DFT results

rhombohedral InGa$_{5}$N$_{6}$ [No. 146] by DFT-PBEsol → directionally averaged hole effective mass (harmonic mean) 0.368 mₑ
MnI2, sheet, +2% uniaxial strain along a shortest lattice vector by DFT-PBE (remark: doubtful) → directionally averaged hole effective mass (harmonic mean) 0.622 mₑ
rhombohedral Sc$_{3}$AlN$_{4}$ [No. 166], uniaxial [11-20] strain of -0.5% by LAK → directionally averaged hole effective mass (harmonic mean) 0.433 mₑ
HfZrTi2O8 [Pm], +3% uniaxial strain along [010], other dimensions held by WC (remark: doubtful) → directionally averaged hole effective mass (harmonic mean) 2.140 mₑ
monoclinic Cu$_{2}$PbO$_{2}$ [No. 15], under biaxial strain of -2.25% in the (010) plane, other dimensions fixed by SCAN (remark: doubtful) → directionally averaged hole effective mass (harmonic mean) 1.550 mₑ
tetragonal CGeSi$_{14}$ [No. 111] by rSCAN (remark: doubtful: the gap is so narrow that the bands may be inverted) → directionally averaged hole effective mass (harmonic mean) 0.223 mₑ
Li8TiGeO8 [Amm2], on the lattice of Li8SiGeO8 by DFT-PBE (remark: doubtful) → directionally averaged hole effective mass (harmonic mean) 2.318 mₑ
monoclinic SnGe$_{3}$Si$_{2}$N$_{8}$ [No. 6], +4.5% shear deformation between [010] and [001] by DFT-PBE → directionally averaged hole effective mass (harmonic mean) 1.456 mₑ, strain energy 4.342 meV/atom, shear stress σ$_{s}$ 2.384 GPa
goethite (HFeO$_{2}$) [No. 62], uniaxial [100] strain of +1.5% by DFT-PBE → directionally averaged hole effective mass (harmonic mean) 1.485 mₑ, max. atomic spin moment m$_{s}$ 3.407 μB, strain energy 0.894 meV/atom, σ (uniaxial, tension positive) 2.153 GPa; vs lab value: unstrained HFeO2 (Pnma): ordered moment = 3.8 μB (powder, for Fe, quoted from Bocquet and Kennedy)
beta-P$_{4}$S$_{5}$ by LAK (remark: doubtful) → directionally averaged hole effective mass (harmonic mean) 1.619 mₑ
NaLi2Bi3S6 [C2/m], +3% biaxial strain in the (010) plane, other dimensions held by PBE+D4 (remark: doubtful) → directionally averaged hole effective mass (harmonic mean) 0.618 mₑ
ordered In0.25Ga0.25Al0.5Sb [No. 8] by DFT-r2SCAN → directionally averaged hole effective mass (harmonic mean) 0.133 mₑ
monoclinic InAl$_{3}$O$_{6}$ [No. 6] by DFT-PBE (remark: doubtful) → directionally averaged hole effective mass (harmonic mean) 2.619 mₑ
cubic perovskite PbHfO$_{3}$ by AM05 (remark: doubtful) → directionally averaged hole effective mass (harmonic mean) 0.468 mₑ
GeSiO4 [P63] by DFT-PBEsol → directionally averaged hole effective mass (harmonic mean) 2.140 mₑ
MgO [Fm-3m], +3% biaxial strain in the (001) plane by DFT-PBE → directionally averaged hole effective mass (harmonic mean) 0.821 mₑ, strain energy 14.21 meV/atom, average in-plane normal stress (+ tensile, − compressive) 7.379 GPa